First-principles data

Crystal; Space group; Case; Method; Remark; Result; experiment
MnP-type platinum monogermanide; No. 62; (2 1 0) surface plane; r²SCAN; -; surface energy 1.07 J/m²; -
ZrPd2P2; No. 164; -; r²SCAN; -; volume 16.6 Å³ per atom; -
AgGaSeS; No. 9; (0 1 0) surface plane; r²SCAN+rVV10; -; ionization potential 6.03 eV; -
CuMn2O5; No. 15; -; r²SCAN+U; -; theoretical least direct gap 1.03 eV; -
KCu2NbSe4; No. 40; -; r²SCAN; -; volume 26.2 Å³ per atom; volume 25.42 Å³/atom (diffraction)
InSbSe3; Pnma; -; HSE06; -; theoretical least direct gap 1.79 eV; band gap 0.92 eV (optical measurement)
Cs6SBr4; No. 167; -; r²SCAN+rVV10; -; theoretical band gap 2.36 eV; -
Ti3Sn2O10; No. 35; -; r²SCAN; -; net moment 0.00 μB per atom; -
Fe3Pt4; I4/mmm; -; r²SCAN; -; volume 14.1 Å³ per atom; -
CuZn3InS5; No. 1; -; r²SCAN; -; energy of the cheapest swap of two unlike atoms 0.07 eV; -
Mg2TiRh3; No. 164; -; r²SCAN, from the Fermi surface; -; mean plasma frequency 4.78 eV; -
Al2BiAs; No. 122; -; RPBE; relaxed again to a volume 10% larger than its try's; adsorption energy of H by RPBE 0.55 eV; -
VMnFe4Si2; R-3m; (11-20) surface, slab: large; learned potential, on a structure that it relaxed and DFT didn't; -; adsorption energy of O by a learned potential, on a structure that it relaxed and DFT didn't -1.387 eV; -
GeAs2Se4; R-3m; -; HSE06; -; theoretical band gap 0.68 eV; -
La3Pt4In7; No. 12; (1 1 2) surface plane; r²SCAN; -; surface energy 0.85 J/m²; -
ScFeB4; No. 55; -; r²SCAN; -; net moment 0.00 μB per atom; -
Eu3H; No. 193; -; r²SCAN; -; net moment 0.00 μB per atom; -
Cu4CdZnSn2S8; P-42m; -; a search for surface states (r²SCAN); -; "theoretical reach of empty surface states into the gap 0.00 eV; theoretical reach of filled surface states into the gap 0.00 eV; theoretical part of the gap that surface states fill 0.00 eV"; -
Nb5S4; No. 87; (1 3 0) surface plane; r²SCAN+rVV10; -; work function 3.84 eV; -
Bi3OTe3; P63/m; (21-31) surface; r²SCAN+rVV10; -; work function 3.74 eV; -
HgCdSe2; I-42d; -; r²SCAN+rVV10; -; "density 6.82 g/cm³; energy above competing phases 17 meV/atom; cohesive energy 2.34 eV/atom"; -
zinc blende cadmium(II) sulfide; -; -; r²SCAN+rVV10; -; theoretical least direct gap 1.51 eV; band gap 2.4 eV (zincblende, 300 K, direct)
Ni2Ge3O8; No. 12; neutral vacancy on the O sublattice; r²SCAN+U; -; change of the net moment by a vacancy 0.00 μB; -
TiAlGe; No. 63; (0 1 0) surface plane; r²SCAN; -; work function 4.14 eV; -